DFT results

Q: What does DFT (PBEsol) give for Li2 Nb2 O7 Sr1 [No. 139]?
A: The cell volume per atom is 11.7 Å³ per atom.
Experimentally, it has a volume of 11.76 Å³/atom (diffraction).

Q: What does DFT (PBEsol) give for InGaAsBi [Pmm2]?
A: The cell volume per atom is 29.8 Å³ per atom.

Task: estimate the LDA (VWN) result for Ga1 In3 S2 Se2 [No. 156].
Answer: calculated E_g 0.50 eV

Task: estimate the DFT (r2SCAN) result for C1 N1 Nb1 Ta1 [No. 156].
Answer: average DOS within approximately ±0.4 eV of the Fermi level 0.479 states/eV per atom

Task: estimate the DFT (r2SCAN) result for Al2 Fe4 V1 W1 [No. 123] (SL with (m, n) = (1, 1)).
Answer: maximum atom-resolved spin moment 0.374 Bohr magnetons

Task: estimate the PBE+D3(BJ) result for a 2D slab of Se1 Te1 W1 (bilayer, parallel stacking, Te above a hollow site).
Answer: calculated E_g (direct) 1.000 eV

Q: What does DFT (PBEsol) give for Au2AgIn [Pmm2]?
A: The calculated E_g is 0.00 eV.

Q: What does MS2 give for Cd1 Ge1 N2 [No. 156]?
A: The calculated E_g is 0.00 eV.

Task: estimate the DFT (r2SCAN) result for Bi1 Na1 Se2 [No. 156].
Answer: m_h* (harmonic average over directions) 0.287 m₀

Task: estimate the DFT-LDA result for cubic SrCl2.
Answer: cell volume per atom 26.4 Å³ per atom
As measured, it has a volume of 28.23 Å³/atom (diffraction).

Task: estimate the PW91 result for Ge1 S2 Se2 Zn2 [No. 42] (SL with (m, n) = (1, 1)).
Answer: m_h* (harmonic average over directions) 0.373 m₀

Q: What does vdW-DF give for a sheet of MoSe2?
A: The EA is 4.02 eV.

Task: estimate the DFT (PBE) result for Al1 B2 N4 Sc1 [No. 156] (SL with (m, n) = (2, 2)).
Answer: m_h* (harmonic average over directions) 0.980 m₀

Q: What does DFT (PBEsol) give for C6 Ge1 Hf1 Si4 [No. 156] (SL with (m, n) = (2, 2))?
A: The CBM effective mass is 0.89 m₀.

Task: estimate the DFT (PBE) result for Fe2CoNi2 [Cm].
Answer: a 8.361 angstrom, lattice parameter b 2.502 angstrom, cell parameter along the c axis 6.191 angstrom, D_calc 8.491 g/cc, mean nearest-neighbour (NN) spacing 2.483 angstrom and angle between the a and c axes of the conventional cell 119.6 °

Task: estimate the PBE+D3(BJ) result for a sheet of AsSbSe2Te (two layers, turned 180°, Se over Te).
Answer: bilayer binding energy 0.412 J/m²